First-principles data

1. HfWC (P3m1): PET-MAD-S 1.6 (machine-learned potential) (remark: without LO-TO splitting) highest zone-center phonon 632 cm-1
2. α-Ti: PET-OMAD-S (machine-learned potential) volume 17 Å³/atom [experiment: volume = 17.66 Å³/atom (diffraction)]
3. cubic BaCl2: PBEsol volume 32 Å³/atom [experiment: volume = 32.95 Å³/atom (diffraction)]
4. B2AsSb (R3m), +3% uniaxial strain along [0001], other dimensions held: PBEsol hole mass (harmonic mean over directions) 0.228 m_e, energy relative to the unstrained cell 11.93 meV/atom, uniaxial stress, positive in tension 7.968 GPa
5. RhIrAl2 (P4/mmm): MACE-MPA-0 (machine-learned potential) elastic constant C44 125.4 GPa, Poisson's ratio (Hill average) 0.297, longitudinal speed of sound in a polycrystal 5.922 km/s, transverse speed of sound in a polycrystal 3.182 km/s, elastic Debye temperature 443.4 K
6. GaAl2AsSb2 (I-4m2): PET-OMAD-S+D3(BJ) (machine-learned potential) shear modulus (Hill average) 30.17 GPa, Young's modulus (Hill average) 77.43 GPa, elastic constant C11 107.0 GPa, elastic constant C12 26.56 GPa, elastic constant C13 46.07 GPa, elastic constant C33 84.55 GPa
7. YScInN3 (I4mm): PBEsol elastic Debye temperature 592.6 K
8. TiWN (P4/nmm): PBEsol volume 12 Å³/atom
9. α-Sn: revPBE (remark: doubtful: it includes the strain energy of another functional's geometry) energy relative to the β-tin structure -64.40 meV/atom
10. Pt2CuIn (P4/mmm): MACE-MPA-0 (machine-learned potential) formation energy -0.4 eV/atom
11. fluorite-type SnO2 (Fm-3m): MS2 (remark: doubtful: it includes the strain energy of another functional's geometry) energy relative to the rutile structure 249.2 meV/atom
12. γ-TiCu (P4/nmm), -2.4% biaxial strain in the (110) plane: PBEsol strain normal to the (110) plane 1.693 %